Crystal, Space group, System, Functional, Remark, Result, experiment
SrBaAsI, R3m, -, DFT-LDA, -, calculated minimum direct band gap 1.123 eV, -
Al3N2P, P3m1, -, BEEF-vdW, -, lowest zone-center optical phonon frequency (negative if imaginary) 123.0 1/cm, -
Ga2NAs, R3m, at 3 GPa, DFT (r2SCAN), -, room-temperature resistivity 45.8 μΩ-cm, -
SiSe2, P-3m1, -, AFQMC, -, cohesive energy of the solid 3.725 eV/atom, SiSe2 (phase not stated): cohesive energy 3.61 eV per atom (heats of formation)
KHCl2, I4/mcm, -, DFT (r2SCAN), -, calculated band gap 6.29 eV, -
Ta5TiC3, R3, -, DFT-LDA, -, electronic DOS in a window of about ±0.2 eV centered on the Fermi energy 0.543 states/eV per atom, -
W3Nb, P42/mmc, -, PET-MAD-S 1.6 (machine-learned potential), -, c44 84.37 GPa; Poisson's ratio (Voigt–Reuss–Hill average) 0.298; longitudinal sound speed in the polycrystalline material 4.644 km s⁻¹; isotropic aggregate V_S 2.492 km s⁻¹; θ_D^el 324.5 K, -
2H delafossite AlCuO2, -, -, DFT (PBEsol), without LO-TO splitting, highest phonon wavenumber at q = 0 (without LO–TO splitting) 837 1/cm, "AlCuO2 (rhombohedral delafossite, R-3m): highest zone-centre phonon 767.2 cm⁻¹ (Raman spectroscopy)"
HfSiP2, Pm, -, PET-OMAD-S (machine-learned potential), without LO-TO splitting, highest phonon wavenumber at q = 0 (without LO–TO splitting) 503 1/cm, -
AlGaCuNi, F-43m, -, GAM, -, mean atomic volume 12.8 Å^3/atom, -
Cu2NiSc3, Cmmm, under 2 GPa, v2-sregTM, -, electronic DOS in a window of about ±0.2 eV centered on the Fermi energy 0.676 states/eV per atom, -
Fe2W, Fd-3m, -, SevenNet-l3i5 (machine-learned potential), -, mean atomic volume 12.3 Å^3/atom, -
KLaSn2O6, Imm2, -, DFT (r2SCAN), -, calculated minimum direct band gap 2.537 eV, -
MAX-phase InZr2N, -, -1.5% equibiaxial strain in (0001), DFT (PBEsol), without LO-TO splitting, highest phonon wavenumber at q = 0 (without LO–TO splitting) 545 1/cm, -
ZnMg5Te3Se3, R3, -, DFT (r2SCAN), -, formation energy from the elements -1.16 eV/atom, -
ZrO2, P42/nmc, -, PBE0, -, calculated band gap 6.47 eV, band gap 5.8 eV (tetragonal)
NiCo2Pd, P4mm, -, PET-OMat-S (machine-learned potential), -, bulk modulus B_0 177 GPa, -
Cd5MgSe4Te2, P31m, -, DFT (PBEsol), -, lowest zone-center optical phonon frequency (negative if imaginary) 32.03 1/cm, -
MgBr2, P63mc, at the lattice parameters of MgCl2, rev-vdW-DF2, -, calculated minimum direct band gap 4.666 eV, unstrained MgBr2 (P-3m1): band gap 8.2 eV
ordered Mg0.5Cd0.5O, R-3m, -, PBEsol+D3(BJ), -, mean atomic volume 10.9 Å^3/atom, -
CdGe2Br6, C2/m, -, DD-RSH-CAM+SOC, -, calculated band gap 3.83 eV, -
W2NbC2N, Amm2, -, SOGGA, -, mean atomic volume 10.4 Å^3/atom, -
VSi2, Cmcm, on the lattice of TiSi2, DFT-LDA, -, electronic DOS in a window of about ±0.2 eV centered on the Fermi energy 0.613 states/eV per atom, -
CuNiAgHf, Pmmm, -, DFT (PBEsol), -, lowest zone-center optical phonon frequency (negative if imaginary) -50.28 1/cm, -